First-principles data

formula  space group  case  functional  remark  calculated band gap [eV]  experiment
CaCuP  P63/mmc  -  LAK  doubtful: the gap is so narrow that the bands may be crossed or inverted  0.1  CaCuP (hexagonal, planar Cu-P sheets, P63/mmc): band gap = 0.9 eV (film, optical transmission and reflection)
Ga5P2As3  No. 160  uniaxial strain ∥ [11-20]: +0.75%  PBE+D3(BJ)  -  0.8  unstrained GaAs0.6P0.4 (alloy, F-43m): band gap = 1.91 eV (300 K)
RuCo2Cu  No. 44  uniaxial strain ∥ [010]: -4.5%  PBEsol  -  0.0  -
stannic oxide  No. 180  -  LDA  -  1.7  SnO2 (P42/mnm): band gap = 3.6 eV (n-type)
InGaN2  P3m1  -  LDA  -  0.4  In0.5Ga0.5N (alloy, wurtzite, P63mc): band gap = 1.75 eV (film, 295 K, optical absorption)
CdZnAl4O8  No. 216  -  PBE0  -  5.7  -
Pb4SnS5  No. 139  at p = 8 GPa  PBE  -  0.0  Pb0.8Sn0.2S (alloy, Pnma) at ambient pressure: band gap = 1.22 eV (295 K, diffuse reflectance)
indium monotelluride  -  2D slab  PBEsol  -  1.3  -